DFT (PBEsol) gives TiPt7Si5Ge3 [No. 6] (uniaxially strained by +2.25% along [100]) a unit-cell edge length a of 6.184 Å, a lattice parameter b of 3.604 Å, a cell length c of 11.15 Å, a calculated density of 11.84 g/cm3, a nearest-neighbor distance averaged over all atoms of 2.463 Å and a shortest Pt–X distance (X in the first shell) of 2.385 Å. r2SCAN meta-GGA predicts that ordered W0.75Mo0.25O3 [No. 123] (biaxial ε_∥ = -1.2%, (110) plane) has a unit-cell edge length a of 7.599 Å, a cell length c of 3.759 Å, a calculated density of 6.423 g/cm3, a nearest-neighbor distance averaged over all atoms of 1.888 Å, a shortest W–X distance (X in the first shell) of 1.879 Å and a longest W bond length in the first coordination shell of 1.905 Å. DFT (PBEsol) predicts that HfSiC2 [No. 186] (biaxial ε_∥ = -1.5%, (0001) plane) has a unit-cell edge length a of 3.294 Å, a cell length c of 10.86 Å, a calculated density of 7.501 g/cm3, a nearest-neighbor distance averaged over all atoms of 1.939 Å, a shortest C–X distance (X in the first shell) of 1.858 Å and a longest C bond length in the first coordination shell of 2.231 Å. r2SCAN meta-GGA gives Ba4Nb2O9 [No. 164] a unit-cell edge length a of 5.939 Å, a cell length c of 8.313 Å, a calculated density of 5.749 g/cm3 and a nearest-neighbor distance averaged over all atoms of 2.170 Å. DFT (PBEsol) predicts that δ-MoN [No. 186] has a unit-cell edge length a of 5.682 Å, a cell length c of 5.631 Å, a calculated density of 9.280 g/cm3, a nearest-neighbor distance averaged over all atoms of 2.134 Å, a shortest N–X distance (X in the first shell) of 2.121 Å and a longest N bond length in the first coordination shell of 2.202 Å. Experimentally, it has a = 5.725, c = 5.608 Å (hexagonal, N superlattice). Experimentally, MoN (hexagonal) has a density of 9.18 g/cm³ (theoretical density). PBE+D3(BJ) predicts that SbGaSe2Te [No. 160] has a unit-cell edge length a of 3.994 Å, a cell length c of 27.75 Å, a calculated density of 6.197 g/cm3 and a nearest-neighbor distance averaged over all atoms of 2.765 Å. DFT (PBEsol) gives LaNi2Ge2 [No. 139] a unit-cell edge length a of 4.154 Å, a cell length c of 9.782 Å, a calculated density of 7.902 g/cm3 and a nearest-neighbor distance averaged over all atoms of 2.533 Å. In the lab, LaNi2Ge2 (I4/mmm) shows a = 4.187, c = 9.918 Å (CeAl2Ga2 type). DFT (PBE) gives Ta11V2Fe6Co7 [No. 166] a unit-cell edge length a of 4.868 Å and a cell length c of 52.92 Å. DFT (PBE) gives Nb2AsP [Pc] (at 12 GPa) a unit-cell edge length a of 4.743 Å, a lattice parameter b of 4.743 Å, a cell length c of 6.109 Å, a calculated density of 7.650 g/cm3, a nearest-neighbor distance averaged over all atoms of 2.518 Å and a shortest As–X distance (X in the first shell) of 2.536 Å. DFT (PBE) predicts that Sc3Zn2InO8 [Cm] (+0.5% biaxial strain in the (010) plane) has a unit-cell edge length a of 17.96 Å, a lattice parameter b of 3.394 Å, a cell length c of 5.975 Å, a calculated density of 4.663 g/cm3, a nearest-neighbor distance averaged over all atoms of 2.049 Å and a shortest Zn–X distance (X in the first shell) of 1.994 Å. DFT (PBE) gives CuAu-I-type GaSb0.5As0.5 (biaxial ε_∥ = +0.8%, (110) plane) a unit-cell edge length a of 4.241 Å, a cell length c of 6.039 Å, a calculated density of 5.139 g/cm3, a nearest-neighbor distance averaged over all atoms of 2.576 Å, a shortest Sb–X distance (X in the first shell) of 2.660 Å and a longest Sb bond length in the first coordination shell of 2.660 Å. DFT (PBE) gives GdCuSn [No. 186] (uniaxially strained by -1% along [1-100]) a unit-cell edge length a of 4.543 Å, a cell length c of 7.418 Å, a calculated density of 8.448 g/cm3, a nearest-neighbor distance averaged over all atoms of 2.781 Å, a shortest Cu–X distance (X in the first shell) of 2.693 Å and a longest Cu bond length in the first coordination shell of 3.084 Å. Measurements on unstrained GdCuSn (P63mc) find a = 4.533, c = 7.373 Å (polycrystal, 295 K, powder X-ray diffraction).